Simulation summary

Task: estimate the SG4 result for hexagonal BaPt (P6_3/mmc, #194).
Answer: V/N 29.2 Å3/atom
In the lab, it shows a volume of 30.01 Å³/atom (293 K, diffraction).

Q: What does GGA-PBEsol give for rhombohedral RbLaAu2Br6 (R3, #146)?
A: The V/N is 31.3 Å3/atom.

Task: estimate the SevenNet-l3i5 (machine-learned potential) result for YScIn2N4 (I-4m2) (+3% biaxial strain in the (001) plane).
Answer: V/N 13.7 Å3/atom

Q: What does SevenNet-l3i5 (machine-learned potential) give for trigonal HfMo2SiC4 (P3m1, #156) (remark: doubtful: it relaxed to a cell whose proportions differ from the given one's by over 8%)?
A: The V/N is 13.1 Å3/atom.

Task: estimate the HSE result for BaPtZnIn (R3m).
Answer: V/N 26.9 Å3/atom

Q: What does PET-OMat-S (machine-learned potential) give for orthorhombic CuSbSe (Pmn2_1, #31)?
A: The V/N is 21.6 Å3/atom.

Task: estimate the r²SCAN result for tetragonal Mg2Sc2Cu3Zn (P-4m2, #115).
Answer: V/N 16.3 Å3/atom

Task: estimate the vdW-DF-cx result for tetragonal ordered Cd0.2Hg0.4Zn0.4Se (I-4m2, #119) ((001) biaxial strain, ε = +2%).
Answer: V/N 26.4 Å3/atom